First-principles data

Compound & Space group & System & Method & Remark & Result & observed \\
\hline
La$_2$Rh$_3$Ag & R-3m & - & LDA & - & DOS within ~0.2 eV of E$_F$ 0.652 states/eV per atom & - \\
RePtS$_3$Se & P3m1 & on the lattice of TaPtS3Se & rVV10 & - & DOS within ~0.2 eV of E$_F$ 0.510 states/eV per atom; spin polarisation near the Fermi level 79.32 %; modulus of rigidity (Hill average) 13.66 GPa; modulus of elasticity (Hill average) 35.97 GPa; elastic stiffness coefficient c$_{11}$ 94.16 GPa; elastic stiffness coefficient c$_{12}$ 59.95 GPa & - \\
Cr$_3$C$_2$ & Cmcm & +2.4% uniaxial strain along [010], other dimensions held & optB86b-vdW & - & DOS within ~0.2 eV of E$_F$ 0.751 states/eV per atom & - \\
Hf$_3$IrAu$_2$Al$_3$ & P-62m & - & MS0 & - & formation energy from the elements -0.88 eV atom⁻¹ & - \\
SrNi$_2$O$_6$ & P-31m & - & r²SCAN & - & magnetic moment per atom 0.22 μB/atom & - \\
LiAgBi$_2$Se$_4$ & P2/m & - & PET-OMat-S (machine-learned potential) & - & bulk modulus K 47 GPa & - \\
Zn$_2$CdTe$_3$ & Cmc2$_1$ & - & GW (G0W0 from r2SCAN) & - & calculated E$_g$ (direct) 2.156 eV & - \\
SbAlP$_2$ & P-4m2 & at 2 GPa & GGA-PBEsol & - & DOS within ~0.2 eV of E$_F$ 0.412 states/eV per atom; mean carrier speed at the Fermi energy 5.409 10⁵ m/s & - \\
Zr$_6$TiV$_3$Ag$_2$ & Cmmm & - & GGA-PBEsol & doubtful & calculated density 7.170 g/cm³; mean nearest-neighbour (NN) spacing 2.854 Å; a-axis lattice constant 6.501 Å; lattice parameter b 21.14 Å; c 6.496 Å & - \\
C40 TiSi$_2$ & P6$_2$22 & +2% biaxial strain in the (10-10) plane, other dimensions held & HISS & - & calculated E$_{gap}$ 0.00 eV & unstrained TiSi2 (Fddd): band gap 0 eV (a metal, no gap) \\
TaMoSSe$_3$ & P-3m1 & at 8 GPa & r2SCAN+D3(BJ) & - & DOS within ~0.4 eV of E$_F$ 0.326 states/eV per atom; modulus of rigidity (Hill average) 50.91 GPa; modulus of elasticity (Hill average) 130.8 GPa; elastic stiffness coefficient c$_{11}$ 226.9 GPa; elastic stiffness coefficient c$_{12}$ 78.11 GPa; elastic stiffness coefficient c$_{13}$ 40.64 GPa & - \\
UCu2P2O10 & C2/m & - & HSE03 & - & calculated E$_g$ (direct) 3.709 eV; maximum atom-resolved spin moment 0.785 μB & - \\
wurtzite ZnO & P6$_3$mc & -2.4% biaxial strain in the (10-10) plane & r2SCANh & - & calculated E$_{gap}$ 2.11 eV & unstrained ZnO (wurtzite, P63mc): band gap 3.4 eV (300 K) \\
CsAgAu$_2$Se$_2$ & C2/m & +0.8% biaxial strain in the (001) plane & HSE06 & - & largest Ag–ligand distance in the first coordination shell 2.526 Å; perpendicular strain ε$_⊥$ along the (001) normal -1.470 % & - \\
Fe7Co5MnNi & P4mm & - & PET-OMat-S (machine-learned potential) & - & cell volume per atom 11.4 Å^3/atom & - \\
CaCuAsF & P4/nmm & -1% uniaxial strain along [100] & r2SCAN+D3(BJ) & - & calculated E$_{gap}$ 0.00 eV & - \\
L12 TaCo3 & Pm-3m & +3% uniaxial strain along [111] & rMS-RPBEl & - & cell volume per atom 11.9 Å^3/atom & unstrained TaCo3 (Pm-3m): volume 12.36 Å³/atom (diffraction) \\
LaPdZn & Pnma & +2% uniaxial strain along [001], other dimensions held & HSE06 & - & calculated E$_{gap}$ 0.00 eV & - \\
Ge$_4$H$_{11}$NO$_2$Te & Pmn2$_1$ & - & rVV10 & - & cell volume per atom 15.0 Å^3/atom & - \\
WTiTa$_2$O$_8$ & Cm & - & GGA-PBEsol & - & formation energy from the elements -2.62 eV atom⁻¹ & - \\
Sc$_3$In$_3$SnSe$_8$ & R-3m & - & GGA-PBEsol & - & DOS within ~0.4 eV of E$_F$ 0.216 states/eV per atom; modulus of rigidity (Hill average) 22.93 GPa; modulus of elasticity (Hill average) 57.61 GPa; elastic stiffness coefficient c$_{11}$ 82.86 GPa; elastic stiffness coefficient c$_{12}$ 24.76 GPa; elastic stiffness coefficient c$_{13}$ 26.67 GPa & - \\
SrPbO$_2$ & P-3m1 & - & HSE06 & - & calculated density 7.892 g/cm³; mean nearest-neighbour (NN) spacing 2.568 Å; a-axis lattice constant 3.566 Å; c 12.49 Å; ⟨d$_{NN}$⟩ (Pb site, 6-fold coordination) 2.606 Å & - \\
TaRuCoPt & Pmmm & - & SevenNet-0 (machine-learned potential) & - & cell volume per atom 14.4 Å^3/atom & - \\
RbNCO & R3m & - & r²SCAN & - & calculated density 2.301 g/cm³; mean nearest-neighbour (NN) spacing 1.638 Å; a-axis lattice constant 4.426 Å; c 16.27 Å; ⟨d$_{NN}$⟩ (Rb site, 6-fold coordination) 2.968 Å & - \\
Cu$_2$CdHfSe$_4$ & Aem2 & - & SevenNet-0 (machine-learned potential) & - & formation energy from the elements -0.55 eV atom⁻¹ & - \\
SrAgAs & P-6m2 & - & r²SCAN & - & a-axis lattice constant 4.491 Å; c 4.350 Å; calculated density 5.908 g/cm³; mean nearest-neighbour (NN) spacing 2.857 Å; shortest Ag nearest-neighbor distance 2.593 Å & - \\
HfAl$_2$F$_8$ & C2/m & +2% biaxial strain in the (010) plane, other dimensions held & GGA-PBEsol & - & m$_h$* (harmonic average over directions) 1.779 m₀; energy difference ΔE with respect to the unstrained lattice 4.354 meV atom⁻¹; mean in-plane stress (negative in compression) 2.962 GPa & - \\
Hg$_2$ZnSeTe$_2$ & P3m1 & - & PBE0 & - & calculated E$_{gap}$ 0.67 eV & - \\
V2Pt2Se5Te3 & P3m1 & on the lattice of Ta2Pt2Se5Te3 & r2SCAN+rVV10 & - & magnetic moment per atom 0.21 μB/atom & - \\
BiTeSe$_3$ & P2$_1$/m & at 6 GPa & MS2 & - & DOS within ~0.2 eV of E$_F$ 0.192 states/eV per atom & - \\
InGa7Te2Se6 & P3m1 & +2.4% biaxial strain in the (0001) plane & HSE06+D3 & - & a-axis lattice constant 3.959 Å & - \\
TiN & P6$_3$/mmc & at 1.5 GPa & SCAN & doubtful & mean carrier speed at the Fermi energy 3.709 10⁵ m/s & - \\